Simulation summary

Fe₅Pb (space group P3̄m1)
functional: DFT (r2SCAN)
net magnetization: 2.24 μ_B/atom

InMnOSe (space group P4/nmm)
functional: DFT (r2SCAN)
net magnetization: 0.97 μ_B/atom

FeInNV₂ (space group P4/mmm)
functional: PBEsol+SOC
net magnetization: 0.35 μ_B/atom

D019 Co3Pt (space group P63/mmc), spins parallel
functional: DFT-PBEsol
net magnetization: 1.39 μ_B/atom

Cu₂MoNiO₆ (space group R3), on the lattice of Mn2NiMoO6
functional: optB88-vdW
net magnetization: 0.14 μ_B/atom

AgCoCu₄Sn₂ (space group Pmm2), +2% biaxial strain in the (010) plane, other dimensions held
functional: DFT-PBEsol
remark: doubtful
net magnetization: 0.09 μ_B/atom

chromous sulfide (space group P6₃/mmc)
functional: DFT-PBEsol
remark: not the ground state
net magnetization: 1.18 μ_B/atom

LiO₃Ru (space group P2₁/c)
functional: r2SCAN0
remark: doubtful
net magnetization: 0.20 μ_B/atom

Pu2SOCl2 (space group P-4m2)
functional: HSE12s
net magnetization: 1.67 μ_B/atom

Mn2Al (space group P-62m)
functional: DFT (r2SCAN)
net magnetization: 1.82 μ_B/atom

Sc5MnPd4 (space group P4/mmm), spins alternating (100) planes
functional: DFT (r2SCAN)
net magnetization: 0.00 μ_B/atom

Au₅Fe₂Si (space group Pbam), on the lattice of Fe2Rh5Si
functional: hybrid DFT (HSE06)
net magnetization: 0.77 μ_B/atom

Co₂FeNb (space group P4/mmm)
functional: hybrid DFT (HSE06)
remark: not the ground state
net magnetization: 1.65 μ_B/atom

GaCoF6 (space group R-3), -0.75% uniaxial strain along [0001]
functional: v2-sregTM
net magnetization: 0.50 μ_B/atom

Cl₈Mn₃Na₂ (space group R3̄m), spins parallel
functional: hybrid DFT (HSE06)
net magnetization: 1.15 μ_B/atom

C₂CrHfN₂Ti₂ (space group Cm), Cm order with 42% unlike pairs
functional: hybrid DFT (HSE06)
net magnetization: 0.30 μ_B/atom

Fe₂MgO₉Sr₃ (space group P3̄m1), -4.5% biaxial strain in the (0001) plane
functional: SOGGA11
net magnetization: 0.00 μ_B/atom

S₁₀Sn₄V (space group P3̄m1)
functional: rev-vdW-DF2
net magnetization: 0.07 μ_B/atom

SbTeU (space group P4/nmm)
functional: DFT-PBEsol
net magnetization: 0.86 μ_B/atom
experimental value: saturation moment per atom = 0.6433 μB (2 K, vibrating-sample magnetometry)

Mn4Pt2Pd2CoNi3 (space group I4mm)
functional: DFT (LDA)
net magnetization: 1.40 μ_B/atom

Ni₂Np (space group R3̄m), +1% uniaxial strain along [0001]
functional: DFT-PBEsol
net magnetization: 0.00 μ_B/atom
experimental value: unstrained Ni2Np (Fd-3m): saturation moment per atom = 0.4 μB

Ti2TaV3C4 (space group P-3m1), at 12 GPa
functional: AM05
net magnetization: 0.15 μ_B/atom

Co₇Fe (space group Fmmm)
functional: DFT-PBEsol
net magnetization: 1.71 μ_B/atom

Ba2FePbO6 (space group Fm-3m), at 6 GPa
functional: HSE12s
remark: not the ground state
net magnetization: 0.40 μ_B/atom